Simulation summary

DFT-r2SCAN predicts that the Cl_i (q = 0) defect in Cl6 K2 Na1 Sb1 (R3) (30-atom cell, from the pure elements) has a formation enthalpy of 0.4 eV.

HISS predicts that Ta on the Ti site in TiAl<sub>7</sub> (C2/m, #12) (sublattice concentration 1/9) (remark: doubtful) has a near-Fermi-level density of states (DOS, window half-width ≈ 0.4 eV) of 0.376 states/eV per atom.

DFT-HSE06 predicts that SnPb7S2Se4Te2 (I4/mmm) (remark: doubtful: it includes the strain energy of another functional's geometry) has a mixing energy relative to Sn<sub>4</sub>SSe<sub>2</sub>Te and Pb<sub>4</sub>SSe<sub>2</sub>Te in the P4/mmm structure of 7.556 meV atom⁻¹.

DFT-PBEsol gives Cs3Bi2Cl9 (P321) a calculated smallest direct gap of 3.008 eV. When Cs3Bi2Cl9 (Pnma) is measured, the smallest direct gap is 4.42 eV (295 K, continuum onset).

BEEF-vdW gives ordered Hg<sub>0.75</sub>Zn<sub>0.25</sub>Te (Pc, #7) a volume of 36 Å3/atom.

r²SCAN+rVV10 predicts that Ni substituting for Pd (next to 1 Te) in Pd13Te3 (Fd-3m) (1 in 26) has a near-Fermi-level density of states (DOS, window half-width ≈ 0.4 eV) of 0.592 states/eV per atom.

MN15-L gives P substituting for N (3-fold site) in Ca3TaNb3N8 (R-3m) (12.5% P) a near-Fermi-level density of states (DOS, window half-width ≈ 0.4 eV) of 0.257 states/eV per atom.

DFT-PBEsol gives AlIn<sub>2</sub>Si<sub>3</sub>C<sub>3</sub>N<sub>3</sub> (P31m, #157) an electron band mass of 0.28 mₑ.

DFT-r2SCAN predicts that the (10-10) Sc<sub>3</sub>FeGa<sub>3</sub>Sn<sub>2</sub> surface (P-62m, #189) (12.0 Å thin film) has a surface energy per unit area of 1.0 J/m².

DFT-r2SCAN predicts that a neutral native Ta interstitial in ordered Ta<sub>1.75</sub>Nb<sub>0.25</sub>N (P3m1, #156) (48-site supercell, all Δμ = 0 relative to the elemental phases) has a formation enthalpy of 9.2 eV.

DFT-r2SCAN gives Si on the Ge site in Sc<sub>4</sub>Ru<sub>7</sub>Ge<sub>6</sub> (Im-3m, #229) (sublattice concentration 1/12) a ΔE<sub>sub</sub> of -0.4 eV.

DFT (LDA) predicts that Hf<sub>2</sub>ZnIn (P4/mmm, #123) has a bulk modulus B of 123 GPa.

DFT-HSE06 gives Tl on the Cd site in Cd<sub>2</sub>SnO<sub>4</sub> (Pbam, #55) (sublattice concentration 1/8) (remark: doubtful: it includes the strain energy of another functional's geometry) a ΔE<sub>sub</sub> of 1.9 eV.

EAM (force field) predicts that Fe<sub>2</sub>Pd<sub>3</sub>Ni (C2/m, #12) has a bulk modulus B of 173 GPa.

vdW-DF3-opt1 predicts that the (100) surface of BaCaSb (P4/nmm) (4.9 Å film) has a work function φ of 2.5 eV.

HSEsol gives the (001) β-LiAlH<sub>4</sub> surface (7.8 Å thin film) an ionization potential of 7.2 eV.

DFT-HSE06 gives the (100) FeCo<sub>3</sub>Pd<sub>3</sub> surface (Imm2, #44) (4.0 Å thin film) a work function φ of 4.3 eV.

DFT-PBEsol predicts that Rb<sub>2</sub>AgAuH<sub>6</sub> (I4/mmm, #139) has a calculated energy band gap of 1.6 eV.

rev-vdW-DF2+U+SOC predicts that SmPtSi (I4<sub>1</sub>md, #109) has a calculated energy band gap of 0.0 eV.

HISS gives the (101) Ru<sub>2</sub>CoAl<sub>2</sub> surface (I4/mmm, #139) (9.0 Å thin film) a near-Fermi-level density of states (DOS, window half-width ≈ 0.2 eV) of 0.308 states/eV per atom, a near-E<sub>F</sub> spin polarization of 14.21 % and a largest single-site spin moment (m<sub>max</sub>) of 2.530 Bohr magnetons.

r²SCAN+rVV10 gives Re substituting for Ga in TlSe-type InGaTe2 (I4/mcm) (1 in 8) a calculated HOMO-LUMO gap of 0.000 eV.

rev-vdW-DF2 gives 2H-NbTe<sub>2</sub> (P6<sub>3</sub>/mmc, #194) a volume of 27 Å3/atom. Measurements on NbTe2 (C2/m) find a volume of 26.20 Å³/atom (diffraction).

DFT-HSE06 predicts that Ca on the Mg site in ordered Mg<sub>0.2</sub>Hg<sub>0.4</sub>Zn<sub>0.4</sub>Se (I-4m2, #119) (sublattice concentration 1/5) has a ΔE<sub>sub</sub> of -0.8 eV.

rVV10 predicts that Pt on the Ti site in 1T-TiS<sub>2</sub> (P-3m1, #164) (sublattice concentration 1/9) has a near-Fermi-level density of states (DOS, window half-width ≈ 0.4 eV) of 0.245 states/eV per atom.

HSE03 predicts that In on the Rh site in WRh<sub>3</sub> (P6<sub>3</sub>/mmc, #194) (sublattice concentration 1/18) (remark: doubtful: the average over energy may be far from the value at the Fermi level itself, and can even change the other way) has a near-Fermi-level density of states (DOS, window half-width ≈ 0.4 eV) of 0.550 states/eV per atom.

mBEEF gives a neutral missing Rh atom (site 3 of 3) in Sr<sub>3</sub>Rh<sub>8</sub>B<sub>6</sub> (Fmmm, #69) (34-site supercell, all Δμ = 0 relative to the elemental phases) (remark: doubtful: it includes the strain energy of another functional's geometry) a formation enthalpy of 3.0 eV.

DFT-HSE06 gives neutral Ge on the Sn site in BaSn<sub>2</sub>Ge<sub>2</sub> (I4/mmm, #139) (25-site supercell, all Δμ = 0 relative to the elemental phases) (remark: doubtful: it includes the strain energy of another functional's geometry) a formation enthalpy of 0.2 eV.

DFT-PBEsol predicts that Sb substituting for Si in La2Cr2CSi2 (I4/mmm) (10% Sb) has a near-Fermi-level density of states (DOS, window half-width ≈ 0.4 eV) of 0.925 states/eV per atom.

mBJ predicts that W on the vanadium site in tetragonal zircon BiVO<sub>4</sub> (I4<sub>1</sub>/amd, #141) (x_W = 25%) has a calculated width of the largest electronic gap close to E<sub>F</sub> of 2.486 eV and a calculated HOMO-LUMO gap of 0.000 eV.

HSE12s predicts that the (100) GdScGe surface (I4/mmm, #139) (6.3 Å thin film) has a magnetic moment of 2.8 μB per atom.

DFT-r2SCAN gives a neutral Ge-on-Al antisite in CaPt2AlGe (P4/nmm) (30-atom cell) a near-Fermi-level density of states (DOS, window half-width ≈ 0.4 eV) of 0.499 states/eV per atom.

SCAN predicts that a neutral missing Ru atom in Nb<sub>3</sub>MoRu<sub>2</sub> (P4/mmm, #123) (24-site supercell) has a near-Fermi-level density of states (DOS, window half-width ≈ 0.4 eV) of 0.659 states/eV per atom.